First-principles data

PBEsol predicts that CsRbSe (P4/mmm, #123) (superlattice with 4/4 periodicity) has a heat of formation of -1.07 eV per atom.

PBEsol predicts that LaNbO8ScTa (Cm, #8) (superlattice with 1/1 periodicity) (remark: doubtful) has an electron effective mass of 1.56 m0.

r2SCAN predicts that an isolated sheet of HfSeTe (2L, parallel, top-layer Te over bottom-layer Hf) has an E_vac − EF of 4.91 eV.

MACE-MPA-0 (machine-learned potential) predicts that CeCl6La (P-6, #174) has a heat of formation of -2.48 eV per atom.

PBE predicts that BiNa2S3SbSe (Imm2, #44) (superlattice with 1/1 periodicity) has a harmonic mean of the directional hole effective masses of 0.089 m0.

r2SCAN predicts that GeNiPtSi (Pm, #6) (remark: doubtful: it includes the strain energy of another functional's geometry) has a heat of formation of -0.47 eV per atom.

EAM (force field) predicts that Co2CuNi2Pd (P3m1, #156) (superlattice with 2/2 periodicity) has a mean atomic volume of 12.0 Å3/atom.

PBEsol gives delta-NbNi3 a DOS near EF (about ±0.4 eV) of 0.698 states/eV per atom.

PBE+D3(BJ) predicts that a sheet of VPO3 (two layers, turned 180°, O over O) (remark: doubtful: the cells may be in different spin or electronic states, so their differences needn't come from the stated change) has a CBM depth below vacuum of 4.23 eV.

SevenNet-0 (machine-learned potential) gives AlLaLuO6Y (R3, #146) (superlattice with 2/2 periodicity) a heat of formation of -3.32 eV per atom.

PBEsol gives Ga2NAs (Pmn21) a computed band gap of 0.00 eV.

r2SCAN gives La2MgO4 (I4/mmm, #139) a harmonic mean of the directional hole effective masses of 2.066 m0.

PBE predicts that AlBi2O6Sc (R3, #146) (superlattice with 1/1 periodicity) has an electron effective mass of 0.57 m0.

MACE-MPA-0 (machine-learned potential) predicts that CoFe2Ni2Pd2Pt (Pmmm, #47) (superlattice with 1/1 periodicity) has a bulk elastic modulus of 189 GPa.

PBE+D3(BJ) predicts that an isolated sheet of thallium(I) oxide (2L, parallel, top-layer Tl over bottom-layer O) has a CBM depth below vacuum of 3.87 eV.

PBE gives H7Hf2OZr2 (Cmm2, #35) (superlattice with 1/1 periodicity) (remark: doubtful) a DOS near EF (about ±0.4 eV) of 0.291 states/eV per atom.

LAK predicts that AlGaHf4Pt2 (Pmmm, #47) (superlattice with 1/1 periodicity) has a DOS near EF (about ±0.4 eV) of 0.712 states/eV per atom.

SevenNet-l3i5 (machine-learned potential) gives DyLuPt2Bi2 (P-4m2) (1 + 1 superlattice) a G_VRH of 29.50 GPa and a Young's modulus (Voigt–Reuss–Hill average) of 79.65 GPa.

SCAN predicts that C15 Fe2Zr has a magnetic moment of 1.11 μB/atom. Measurements on it find a net moment of 1.15 μB/atom (at 4.2 K, from the saturation magnetisation, on a single crystal).

PBEsol predicts that ordered Al0.5Ga0.5As (P3m1, #156) (superlattice with 4/4 periodicity) has a harmonic mean of the directional hole effective masses of 0.173 m0.

PBE predicts that MgCdZn2S3Te (Pmm2) (2 + 2 superlattice) has a heat of formation of -0.78 eV per atom.

LDA gives BrCd2ClH2O2 (P3m1, #156) (superlattice with 1/1 periodicity) (remark: doubtful: it includes the strain energy of another functional's geometry) a heat of formation of -1.28 eV per atom.

vdW-DF-cx gives ordered Hf0.5Zr0.5O2 (Pc, #7) (remark: doubtful) a harmonic mean of the directional hole effective masses of 2.916 m0.

PBE predicts that CoIr (R-3m, #166) (superlattice with 2/2 periodicity) has a mean atomic volume of 13.0 Å3/atom.

LDA gives an isolated sheet of molybdenum disulfide a valence band maximum below the vacuum level of 6.16 eV.

MACE-MPA-0 (machine-learned potential) predicts that BiO3Ru (R3c, #161) has a G_VRH of 36.33 GPa, a Young's modulus (Voigt–Reuss–Hill average) of 99.25 GPa, a C11 of 211.5 GPa, a C12 of 155.2 GPa, a C13 of 92.68 GPa and a C33 of 116.0 GPa.

MACE-MPA-0 (machine-learned potential) predicts that KLaSb (Imm2, #44) has a bulk elastic modulus of 32 GPa.

optB88-vdW predicts that SrCaN (P2/m) (1 + 1 superlattice) has a DOS near EF (about ±0.4 eV) of 0.330 states/eV per atom.

PBEsol gives CdHg2S4Zn (Pm, #6) (superlattice with 3/3 periodicity) a computed band gap of 0.27 eV.

PBEsol predicts that CHf2NTi2 (I-4m2, #119) (superlattice with 1/1 periodicity) has a ρ_calc of 9.321 g/cm3, a mean nearest-neighbor separation of 2.146 Å, an a of 4.328 Å, a unit cell dimension c of 9.104 Å, an average distance d_avg from Ti to the 3 nearest atoms of 2.155 Å and an average distance d_avg from Hf to the 3 nearest atoms of 2.169 Å.

SevenNet-0 (machine-learned potential) predicts that lithium bismuthate (R-3c, #167) has a bulk elastic modulus of 98 GPa.

PBE predicts that CHf2N (P4/mmm, #123) (superlattice with 1/1 periodicity) has a mean atomic volume of 12.1 Å3/atom.